Simulation summary

According to DFT-PBEsol, HfZrO₄ (space group P2/c, #13) has a modulus of rigidity (Hill average) of 43.50 GPa, an E_VRH of 121.2 GPa, a Hill-averaged Poisson ratio of 0.394, a vL (polycrystal) of 6.130 km/s and a transverse elastic wave velocity in the polycrystal of 2.567 km/s.
At the DFT-PBEsol level, SrYAgSe₃ (space group Cmcm, #63) shows an electron effective mass m* of 0.73 m_e.
In experiments on Mg2GeO4 (Fd-3m), the volume is 10.01 Å³/atom (diffraction). At the DFT (r2SCAN) level, Mg2GeO4 (space group Fddd) shows a volume of 11.1 A^3/atom.
According to DFT-PBEsol, TaNb₃As₂P₂ (space group Cm, #8) has a calculated band-gap energy of 0.00 eV.
At the DFT (r2SCAN) level, CdO (space group Fm-3m) (+2.4% biaxial strain in the (001) plane, other dimensions held) shows a N(E) within ~0.2 eV of EF of 0.062 states/eV per atom, an elastic strain energy of 14.18 meV per atom and an average in-plane stress (σxx + σyy)/2 (tensile > 0) of 6.755 GPa.
At the DFT-PBEsol level, RbCrTeS (space group Cm) shows a formation energy per atom of -0.64 eV per atom.
According to DFT (LDA), AsP₃O₄F₄ (space group P1, #1) (remark: doubtful: it includes the strain energy of another functional's geometry) has a formation energy per atom of -2.06 eV per atom.
According to DFT (r2SCAN), NaNbS₃ (space group Amm2, #38) has a mh* (harmonic average over directions) of 0.594 m_e.
According to DFT (r2SCAN), BaSrCa₂S₄ (space group Cmmm, #65) has a formation energy per atom of -2.39 eV per atom.
At the DFT (LDA) level, TiPd (space group P2₁/m, #11) (remark: doubtful: it includes the strain energy of another functional's geometry) shows a formation energy per atom of -0.60 eV per atom.
According to hybrid DFT (HSE06), CrPb₃SeTe₃ (space group R3m, #160) (remark: doubtful: the run may have ended in a false, metastable or unconverged electronic or spin state) has a calculated band-gap energy of 0.00 eV.
According to DFT (r2SCAN), Ga3AlAs2Bi2 (space group P3m1) has a mass per unit volume of 6.137 g/cm3, a nearest-neighbor distance averaged over all atoms of 2.555 angstrom, a unit-cell edge length a of 4.234 angstrom, a unit cell dimension c of 14.01 angstrom and an avg. NN distance at the Bi site (4 neighbors) of 2.681 angstrom.
According to DD-RSH-CAM, ilmenite-type CaSnO₃ (-2% biaxial strain in the (0001) plane) has a calculated direct band gap of 6.967 eV.
At the DFT (r2SCAN) level, ZrTiN2O (space group Fmm2) shows a mass per unit volume of 3.821 g/cm3, a nearest-neighbor distance averaged over all atoms of 1.931 angstrom, an average bond length from Zr to its 5 closest atoms of 2.091 angstrom and an average bond length from Ti to its 5 closest atoms of 1.997 angstrom.
According to PET-MAD-S 1.6 (machine-learned potential), Ta₁₀MoW (space group C2/m, #12) (+1.5% biaxial strain in the (001) plane) (remark: without LO-TO splitting) has a highest optical phonon frequency at Γ of 185 cm⁻¹.
Measurements on LaCuO2 (3-layer polytype, R-3m) find a highest zone-centre phonon of 652 cm⁻¹ (powder, Raman). At the PET-MAD-S 1.6+D3(BJ) (machine-learned potential) level, LaCuO₂ (space group P6₃/mmc, #194) (remark: without LO-TO splitting) shows a highest optical phonon frequency at Γ of 712 cm⁻¹.
At the DFT (r2SCAN) level, HfTa₂Nb₂ (space group C2/m, #12) (on the lattice of TiTa2Nb2) shows a lowest optical-branch frequency at the BZ center (negative for an imaginary mode) of 65.53 cm⁻¹.
According to DFT-PBEsol, AlB₃P₂Sb₂ (space group Cmm2, #35) has a lowest optical-branch frequency at the BZ center (negative for an imaginary mode) of 97.96 cm⁻¹.
At the DFT (r2SCAN) level, Zn₄SSeTe₂ (space group I4̄2m, #121) shows a volume of 24.7 A^3/atom.
As measured, Ba2BiTaO6 (R-3) has a band gap of 3.2 eV (film, 40 nm, optical absorption). At the hybrid DFT (HSE06) level, Ba2BiTaO6 (space group C2/m) (+3% biaxial strain in the (100) plane) shows a calculated band-gap energy of 3.48 eV.
According to DFT (r2SCAN), WNbMo₄ (space group P3̄m1, #164) has a volume of 16.0 A^3/atom.
At the hybrid DFT (HSE06) level, PtAg₂CuAl₄ (space group P3m1, #156) shows a formation energy per atom of -0.37 eV per atom.
According to GLLB-SC, ScAlN₂ (space group R3m, #160) (at 16 GPa) (remark: doubtful) has a mh* (harmonic average over directions) of 3.078 m_e.
At the DFT (r2SCAN) level, CdHgZn2S4 (space group Cm) (-1.5% uniaxial strain along [010]) shows a unit-cell edge length a of 14.74 angstrom, a lattice parameter b of 3.904 angstrom, a unit cell dimension c of 6.992 angstrom, a mass per unit volume of 5.314 g/cm3, a nearest-neighbor distance averaged over all atoms of 2.387 angstrom and a shortest S nearest-neighbour distance of 2.320 angstrom.
According to r2SCAN+D3(BJ), monoclinic As₂Te₃ (-4.5% uniaxial strain along [001], other dimensions held) has a nearest-neighbor distance averaged over all atoms of 2.712 angstrom, a shortest Te nearest-neighbour distance of 2.641 angstrom and a longest Te bond length in the first coordination shell of 3.175 angstrom.
At the DFT (r2SCAN) level, CeCoGe₃ (space group I4mm, #107) shows a lowest optical-branch frequency at the BZ center (negative for an imaginary mode) of 104.3 cm⁻¹.
At the DFT-PBEsol level, K₂TlPO₄ (space group I4̄2m, #121) (remark: doubtful) shows a mh* (harmonic average over directions) of 4.252 m_e.
At the GLLB-SC level, Sr₃Al₂As₃P (space group C2, #5) (-2.4% uniaxial strain along [100]) shows a calculated band-gap energy of 2.70 eV.
According to DFT-PBEsol, Ti4WRu3 (space group I4/mmm) has a bulk modulus K of 224 GPa.
At the DFT-PBEsol level, Cd₂HgZnS₄ (space group Amm2, #38) (remark: doubtful) shows a static k value of 12.1.
According to DFT-PBEsol, tiemannite (HgSe) (-1.5% uniaxial strain along [111], other dimensions held) has an elastic strain energy of 1.676 meV per atom and a stress along the uniaxial loading direction (positive for tension) of -1.217 GPa.
At the DFT (r2SCAN) level, Ba₂O₂Te (space group C2/m, #12) (remark: without LO-TO splitting) shows a highest optical phonon frequency at Γ of 871 cm⁻¹.